DFT results

## trigonal elemental selenium, -1% equibiaxial strain in (0001)
PBE+D3 results
volume: 26 Å³ per atom
experiment: unstrained Se (P3121): volume = 26.10 Å³/atom (diffraction)

## Ru2Cl3Br3 (Amm2), +2% uniaxial strain along [100]
rev-vdW-DF2 results
volume: 24 Å³ per atom

## PbSn₄SeTe₄ (I4/mmm, No. 139), +1% equibiaxial strain in (001)
DFT (LDA) results
volume: 30 Å³ per atom

## Rb₂PbSnBr₆ (P4/mmm, No. 123)
DFT-PBE results
volume: 42 Å³ per atom

## NaCs₃H₄ (Pmmm, No. 47)
PET-OMat-S (machine-learned potential) results
volume: 29 Å³ per atom

## Pb3Cd3S2Se4 (P4mm)
DFT (r2SCAN) results
volume: 26 Å³ per atom

## Pb₂GaSbO₆ (P4/mmm, No. 123), +2% equibiaxial strain in (100)
r2SCAN+rVV10 results
volume: 13 Å³ per atom

## Ge₅Si₃ (P3m1, No. 156), 6 GPa
Tersoff (force field) results
volume: 20 Å³ per atom